Computed values

Cs2VF2I4 in I4/mmm, No. 139
functional: BEEF-vdW
formation enthalpy: -1.81 eV atom⁻¹

TaSnSe2 in P63/mmc, No. 194
functional: HISS
elastic stiffness c33: 174.6 GPa
elastic stiffness c44: 10.79 GPa
Hill-averaged Poisson ratio: 0.308

ZnSe in P63/mmc
functional: LDA
cell volume per atom: 21.7 Å³/atom
measured: ZnSe (F-43m): volume = 22.55 Å³/atom (diffraction)

MnFe2PdNi2 in Pmmm, at 4.5 GPa
functional: BEEF-vdW
density of states N(E) averaged over approximately E_F ± 0.4 eV: 0.938 states/eV per atom
largest local spin magnetic moment μ_spin: 2.911 μ_B

Al2B4N3As3 in Amm2, No. 38
functional: rVV10
computed E_g (direct): 0.917 eV

ordered Hf0.25Zr0.75P in P-3m1, No. 164, ordered, space group P-3m1, 20% unlike pairs
functional: vdW-DF-C09
remark: doubtful: it includes the strain energy of another functional's geometry
formation enthalpy: -1.47 eV atom⁻¹

Ba2BiNbO6 in C2/m, No. 12
functional: GGA-PBEsol
conduction-band effective mass: 0.48 mₑ

plutonium dodecaboride in Fm-3m, No. 225
functional: r²SCAN+SOC
net magnetic moment μ: 0.32 Bohr magnetons per atom

L12 Fe3Pt
functional: r²SCAN
remark: doubtful: this method may have relaxed the cell to another structure than the given one
density of states N(E) averaged over approximately E_F ± 0.2 eV: 0.710 states/eV per atom
average Fermi velocity: 3.430 10⁵ m/s
DOS spin polarization near E_F: -69.49 %
elastic stiffness c11: 178.2 GPa
elastic stiffness c12: 244.6 GPa
elastic stiffness c13: 155.9 GPa

FeNiSn in F-43m, No. 216
functional: PET-OMat-S (machine-learned potential)
remark: without LO-TO splitting
highest-frequency Γ mode without LO–TO splitting: 231 1/cm

ordered Sr0.25Ca0.75Po in Pm-3m, No. 221
functional: GGA-PBEsol
hole eff. mass (directional harmonic avg.): 0.214 mₑ
median photon energy hν for optical transitions: 4.152 eV

Fe4Co3Mn in I4/mmm, No. 139
functional: BEEF-vdW
net magnetic moment μ: 2.19 Bohr magnetons per atom